DFT results

## orthorhombic germanium monosulfide
hybrid DFT (HSE06) results
theoretical lowest direct bandgap: 1.79 eV
theoretical band gap including spin-orbit coupling: 1.65 eV
measured: smallest direct gap 1.6 eV (single crystal, room-temperature absorption), band gap 1.8 eV (300 K)